First-principles data

## Sr3Ga3Si2SbO14 [P321]
GGA-PBEsol results
formation energy per atom: -2.6 eV atom⁻¹

## ZnMn2TiO6 [R3], +1.5% biaxial strain in (0001), no Poisson relaxation
PET-OMat-S (machine-learned potential) results
strain energy Es: 5.477 meV per atom
mean biaxial stress (tension positive): 5.185 GPa

## LiLuNiPb [F-43m], biaxially strained by +1% in the (001) plane
MS-B86bl results
calculated band gap: 0.3 eV

## Au3POSe3 [Cm]
HSE results
electronic DOS in a window of about ±0.2 eV centered on the Fermi energy: 0.026 states/eV per atom

## Pd2AuIn [P4/mmm]
GGA-PBEsol results
elastic stiffness c13: 143.0 GPa
elastic stiffness c33: 221.6 GPa
elastic stiffness c44: 84.56 GPa
isotropic Poisson ratio (VRH): 0.336
longitudinal sound velocity vl (polycrystalline): 4.318 km/s
vt (polycrystal): 2.147 km/s

## LiHg2TlTe4 [P1]
r²SCAN results
remark: doubtful: it includes the strain energy of another functional's geometry
formation energy per atom: -0.4 eV atom⁻¹

## Mg3Al2P4 [C2/c]
r2SCAN0 results
calculated Eg^dir: 3.064 eV

## TaVCo3Cu [R3m]
r2SCAN+rVV10 results
remark: doubtful: the cells may be in different spin or electronic states, so their differences needn't come from the stated change
formation energy per atom: 0.1 eV atom⁻¹

## Ga6AlP6As [R3m]
HSE results
calculated band gap: 2.0 eV

## FeAg2ZnO4 [P2/m], moments aligned ↑↑↓
AM05 results
electronic DOS in a window of about ±0.4 eV centered on the Fermi energy: 0.416 states/eV per atom
near-EF spin polarization: -27.38 %
maximum local spin moment: 1.726 μB
energy relative to the FM-initialized state: 3.609 meV per Fe atom

## Mo2NiCuAl4 [Amm2]
HSE results
volume: 14 Å³/atom

## AuAlS2 [P42/m]
HSE results
bulk modulus B: 8 GPa

## CuAu-ordered CuInS2 [P-4m2], -1% uniaxial strain along [110]
PET-OMat-S (machine-learned potential) results
volume: 22 Å³/atom
measured: unstrained CuInS2 (I-42d): volume 21.22 Å³/atom (diffraction)

## NiAl2S4 [C2/m]
PBEsol+SOC results
maximum local spin moment: 0.992 μB
max. abs. orbital moment on a single atom: 0.087 μB

## W2TiS2Se4 [P3m1]
HSE06+D3(BJ) results
calculated band gap: 0.0 eV

## AuAg2S2 [I4/mmm]
r2SCAN+D3(BJ) results
volume: 20 Å³/atom